Simulation summary

According to HSE06, orthorhombic intermetallic Mo$_3$WIr$_2$Cu$_2$ [#21] has an atomic volume of 14.1 Å^3/atom.

According to vdW-DF3-opt1, hexagonal YFBr$_2$ [#194] has an atomic volume of 23.3 Å^3/atom.

At the HSE03 level, orthorhombic intermetallic ZrAgGa [#38] shows an atomic volume of 18.4 Å^3/atom.

According to PBEsol, Na3YP2O8 [C2/m] has an atomic volume of 12.5 Å^3/atom.

Measurements on ZnSe (F-43m) find a volume of 22.55 Å³/atom (diffraction). At the PET-OMat-S (machine-learned potential) level, zincblende zinc selenide shows an atomic volume of 23.6 Å^3/atom.

According to PBEsol, tetragonal rubidium silver niobium oxide Rb$_2$AgNbO$_4$ [#121] has an atomic volume of 20.0 Å^3/atom.

According to HSE06, cubic intermetallic TaRhCo$_4$ [#216] has an atomic volume of 12.8 Å^3/atom.

At the PBEsol level, L12 Ni$_3$Co shows an atomic volume of 10.4 Å^3/atom.

At the SevenNet-l3i5 (machine-learned potential) level, trigonal BaRhSiO$_6$ [#149] shows an atomic volume of 14.1 Å^3/atom.

When unstrained BaZnTe2O7 (Ama2) is measured, the volume is 14.12 Å³/atom (296 K, diffraction). According to PBEsol, BaZnTe2O7 [Ama2] (-2% biaxial strain parallel to (001)) has an atomic volume of 13.7 Å^3/atom.

According to r²SCAN, trigonal CsGeSbI$_6$ [#149] has an atomic volume of 50.7 Å^3/atom.

According to BEEF-vdW, orthorhombic intermetallic NbCuZn$_2$ [#65] has an atomic volume of 14.9 Å^3/atom.

According to SCAN+rVV10, tetragonal intermetallic MgSc$_2$Au [#123] has an atomic volume of 20.5 Å^3/atom.

At the PBEsol level, monoclinic intermetallic Fe$_5$Ir [#12] shows an atomic volume of 11.7 Å^3/atom.

At the HSEsol level, tetragonal iridium nickel antimonide IrNiSb [#129] shows an atomic volume of 14.8 Å^3/atom.

According to PBEsol, RhPt4Al5 [P4/mmm] has an atomic volume of 14.1 Å^3/atom.

According to HSE03, monoclinic In$_4$AlSb$_3$P$_2$ [#8] has an atomic volume of 29.9 Å^3/atom.

In the lab, CoSnF6 (R-3) shows a volume of 13.65 Å³/atom (diffraction). According to HSE06, rhombohedral cobalt tin fluoride CoSnF$_6$ [#148] has an atomic volume of 14.6 Å^3/atom.

At the r²SCAN level, monoclinic rubidium gold silver sulfide Rb$_2$AuAgS$_2$ [#12] shows an atomic volume of 33.7 Å^3/atom.

At the SOGGA11 level, orthorhombic hafnium niobium titanium carbide HfNbTi$_2$C$_4$ [#25] shows an atomic volume of 11.2 Å^3/atom.

According to HSE06, orthorhombic zirconium aluminum silicide ZrAl$_2$Si [#63] has an atomic volume of 16.6 Å^3/atom.

At the GFN1-xTB (tight binding) level, tetragonal indium gallium aluminum phosphide InGa$_2$Al$_2$P$_5$ [#119] shows an atomic volume of 22.7 Å^3/atom.

At the r2SCAN-L level, GeSi2C2Sn [P3m1] shows an atomic volume of 15.7 Å^3/atom.

According to HSE06, tetragonal intermetallic V$_4$IrAu [#123] has an atomic volume of 13.9 Å^3/atom.

At the PET-MAD-S 1.6 (machine-learned potential) level, rhombohedral intermetallic Mg$_4$Cu$_2$In [#166] shows an atomic volume of 18.4 Å^3/atom.

At the PET-MAD-S 1.6 (machine-learned potential) level, tetragonal intermetallic HfTiCu [#107] shows an atomic volume of 16.9 Å^3/atom.

At the PBEsol level, SrPb5Te6 [C2/m] shows an atomic volume of 34.0 Å^3/atom.

According to optB86b-vdW, cubic intermetallic Ir$_7$Al [#225] has an atomic volume of 14.3 Å^3/atom.

At the r²SCAN level, cubic sodium gold chloride Na$_4$AuCl$_3$ [#221] shows an atomic volume of 23.3 Å^3/atom.

At the HSE06 level, rhombohedral indium gallium aluminum nitride InGa$_4$Al$_3$N$_8$ [#160] shows an atomic volume of 11.5 Å^3/atom.

At the HSE06 level, orthorhombic tungsten titanium carbide WTi$_3$C$_4$ [#25] shows an atomic volume of 10.6 Å^3/atom.

At the PET-OMat-S (machine-learned potential) level, tetragonal barium metatantalate [#123] shows an atomic volume of 14.5 Å^3/atom.